First-principles data

Within WC, InAlS2 [I4/mcm] is found to have an average DOS within approximately ±0.2 eV of the Fermi level of 0.068 states/eV per atom.
Co2Al2Si (cobalt aluminum silicide) [P-3m1] (+1% axial strain in the [0001] direction) was studied in vdW-DF3-opt2, where its average DOS within approximately ±0.2 eV of the Fermi level equals 0.600 states/eV per atom, its strain energy equals 0.754 meV atom⁻¹ and its longitudinal stress in uniaxial tension (+) or compression (−) equals 2.471 GPa.
TaNb3C4 (tantalum niobium carbide) [Pm-3m] was studied in WC, where its average DOS within approximately ±0.2 eV of the Fermi level equals 0.358 states/eV per atom.
YPd2Sn [Fm-3m] was studied in HSE06, where its average DOS within approximately ±0.2 eV of the Fermi level equals 0.402 states/eV per atom and its mean Fermi speed equals 6.443 10⁵ m/s.
TiPtSi [P63mc] (on the lattice of TiCoSi) was studied in PBEsol, where its average DOS within approximately ±0.2 eV of the Fermi level equals 0.359 states/eV per atom, its intraband plasma frequency ωp (isotropic average) equals 3.136 eV, its Drude plasma frequency for light polarized in the basal plane equals 3.300 eV, its unscreened plasma frequency along c equals 2.781 eV, its directionally averaged resistivity–mean free path product equals 20.74 10⁻¹⁶ Ω m² and its (ρλ)_ab equals 22.62 10⁻¹⁶ Ω m².
Within HSE06, La2Al3Si [Pmm2] (remark: doubtful) is found to have an average DOS within approximately ±0.2 eV of the Fermi level of 0.327 states/eV per atom.
the Ir-Rh-Cu compound Ir2RhCu [Pmm2] (keeping the Ir2RhPt lattice) was studied in r2SCAN, where its average DOS within approximately ±0.2 eV of the Fermi level equals 1.079 states/eV per atom, its mean Fermi speed equals 3.344 10⁵ m/s, its intraband plasma frequency ωp (isotropic average) equals 5.550 eV and its directionally averaged resistivity–mean free path product equals 7.412 10⁻¹⁶ Ω m².
Hg4SSe2Te [P4/mmm] was studied in PBEsol, where its average DOS within approximately ±0.2 eV of the Fermi level equals 0.524 states/eV per atom, its G_VRH equals 20.40 GPa, its Hill-averaged Young's modulus equals 55.41 GPa, its elastic stiffness coefficient c11 equals 94.59 GPa, its elastic stiffness coefficient c12 equals 57.38 GPa and its elastic stiffness coefficient c13 equals 43.67 GPa.
ZrNb2C [Cmmm] was studied in r2SCAN, where its average DOS within approximately ±0.2 eV of the Fermi level equals 0.554 states/eV per atom, its mean Fermi speed equals 3.521 10⁵ m/s, its intraband plasma frequency ωp (isotropic average) equals 3.966 eV and its directionally averaged resistivity–mean free path product equals 14.64 10⁻¹⁶ Ω m².
the Co-Pd compound CoPd5 [Cmmm] was studied in PBEsol, where its average DOS within approximately ±0.2 eV of the Fermi level equals 1.417 states/eV per atom, its spin polarisation near the Fermi level equals -53.22 %, its G_VRH equals 76.12 GPa, its Hill-averaged Young's modulus equals 203.2 GPa, its largest atomic spin magnetic moment equals 2.150 μB and its ν (Hill average) equals 0.335.
In experiments on NbN (Fm-3m), the plasma energy is 9.15 eV (film, Drude-Lorentz fit to a published dielectric function), the plasma energy is 8.89 eV (film, Drude-Lorentz fit to a published dielectric function) and the plasma energy is 10.6 eV (film, ellipsometry). delta′-NbN [P63/mmc] (-0.8% uniaxial strain along [0001]) was studied in r2SCAN, where its average DOS within approximately ±0.2 eV of the Fermi level equals 0.184 states/eV per atom, its mean Fermi speed equals 4.656 10⁵ m/s, its intraband plasma frequency ωp (isotropic average) equals 3.195 eV, its Drude plasma frequency for light polarized in the basal plane equals 3.002 eV, its unscreened plasma frequency along c equals 3.550 eV and its directionally averaged resistivity–mean free path product equals 24.13 10⁻¹⁶ Ω m².
WIr3 [Pm-3m] was studied in PBEsol, where its average DOS within approximately ±0.2 eV of the Fermi level equals 0.691 states/eV per atom, its mean Fermi speed equals 4.639 10⁵ m/s, its G_VRH equals 232.8 GPa, its Hill-averaged Young's modulus equals 581.2 GPa, its elastic stiffness coefficient c11 equals 632.7 GPa and its elastic stiffness coefficient c12 equals 261.1 GPa.
Within HSE06, the V-Ag compound V3Ag4 [P6/mmm] is found to have an average DOS within approximately ±0.2 eV of the Fermi level of 0.471 states/eV per atom.
the Zr-Zn-Ga compound Zr2ZnGa5 [Cmmm] was studied in HISS+SOC, where its average DOS within approximately ±0.2 eV of the Fermi level equals 0.329 states/eV per atom.
LaZn2Ge2 (lanthanum zinc germanide) [C2/m] was studied in vdW-DF-cx, where its average DOS within approximately ±0.2 eV of the Fermi level equals 0.389 states/eV per atom, its intraband plasma frequency ωp (isotropic average) equals 5.269 eV and its directionally averaged resistivity–mean free path product equals 13.42 10⁻¹⁶ Ω m².
the Hf-Fe-Ni compound Hf3Fe2Ni [P4/mmm] (+1% axial strain in the [100] direction) was studied in PBEsol, where its average DOS within approximately ±0.2 eV of the Fermi level equals 0.810 states/eV per atom, its strain energy equals 1.153 meV atom⁻¹ and its longitudinal stress in uniaxial tension (+) or compression (−) equals 2.224 GPa.
Within LDA, HfRhPdZn [I-4m2] is found to have an average DOS within approximately ±0.2 eV of the Fermi level of 0.309 states/eV per atom and a mean Fermi speed of 6.534 10⁵ m/s.
Within LDA, YVN2 (yttrium vanadium nitride) [R-3m] is found to have an average DOS within approximately ±0.2 eV of the Fermi level of 0.516 states/eV per atom, a mean Fermi speed of 2.842 10⁵ m/s, an intraband plasma frequency ωp (isotropic average) of 3.412 eV, a Drude plasma frequency for light polarized in the basal plane of 3.585 eV, an unscreened plasma frequency along c of 3.037 eV and a directionally averaged resistivity–mean free path product of 13.57 10⁻¹⁶ Ω m².
the Nb-V-W compound NbVW [Imma] was studied in vdW-DF2, where its average DOS within approximately ±0.2 eV of the Fermi level equals 0.529 states/eV per atom.
Within PBEsol+SOC, SrGdO4 (strontium gadolinium oxide) [Cm] (keeping the SrLaO4 lattice) (remark: doubtful: the cells may be in different spin or electronic states, so their differences needn't come from the stated change) is found to have an average DOS within approximately ±0.2 eV of the Fermi level of 0.492 states/eV per atom.
the Ca-Au-Ag compound CaAuAg [Imm2] was studied in LDA, where its average DOS within approximately ±0.2 eV of the Fermi level equals 0.338 states/eV per atom.
Within r2SCAN, ZrHgTe2 (zirconium mercury telluride) [R-3m] (keeping the ZrHgSe2 lattice) is found to have an average DOS within approximately ±0.2 eV of the Fermi level of 0.246 states/eV per atom and a mean Fermi speed of 5.704 10⁵ m/s.
Within rev-vdW-DF2, Hf2NbAl [P4/mmm] is found to have an average DOS within approximately ±0.2 eV of the Fermi level of 1.200 states/eV per atom and a mean Fermi speed of 2.718 10⁵ m/s.
Within r2SCAN, PtCoSi (platinum cobalt silicide) [P4/nmm] is found to have an average DOS within approximately ±0.2 eV of the Fermi level of 0.691 states/eV per atom, an intraband plasma frequency ωp (isotropic average) of 3.918 eV, a Drude plasma frequency for light polarized in the basal plane of 3.797 eV, an unscreened plasma frequency along c of 4.149 eV, a directionally averaged resistivity–mean free path product of 11.98 10⁻¹⁶ Ω m² and a (ρλ)_ab of 12.72 10⁻¹⁶ Ω m².